Simulation summary

BaAl2Ge2O8 (P-31c); hybrid DFT (HSE06); theoretical least direct gap: 5.66 eV
Li2SiB2O6 (Fdd2); hybrid DFT (HSE06); theoretical least direct gap: 8.52 eV
ThW2O8 (thorium tungstate) (I4/m); hybrid DFT (HSE06); theoretical least direct gap: 5.62 eV
Sr2NbN3 (C2/c); hybrid DFT (HSE06); theoretical least direct gap: 3.40 eV
ZrCl3 (zirconium trichloride) (C2/m); HSE06+D3; theoretical least direct gap: 1.46 eV; density: 3.31 g/cm³; energy above competing phases: 6 meV/atom [experimental value: ZrCl3 (phase not stated): density = 3.05 g/cm³]
CsHfIO6 (P312); hybrid DFT (HSE06); theoretical least direct gap: 4.00 eV
Na2WO4 (sodium tungstate) (C2/c); PBE0; theoretical least direct gap: 6.23 eV; density: 5.43 g/cm³
Hg3(SO4)S2 (Cm); hybrid DFT (HSE06); theoretical least direct gap: 3.74 eV
ZnAl2Se4 (zinc aluminum selenide) (Fd-3m); hybrid DFT (HSE06); theoretical least direct gap: 2.62 eV; density: 4.86 g/cm³; energy above competing phases: 29 meV/atom [experimental value: density = 4.84 g/cm³ (spinel, high-pressure phase, made at 4.5 GPa and 400 C, X-ray density); ZnAl2Se4 (I-4): band gap = 3.52 eV (13 K, optical energy gap)]
Li2SiF6 (P321); hybrid DFT (HSE06); theoretical least direct gap: 11.03 eV
Pb3SnSe3I2 (R3m); hybrid DFT (HSE06); theoretical least direct gap: 1.08 eV
CuInGe2P4 (I-4); hybrid DFT (HSE06); theoretical least direct gap: 1.61 eV; density: 4.49 g/cm³; energy above competing phases: -3 meV/atom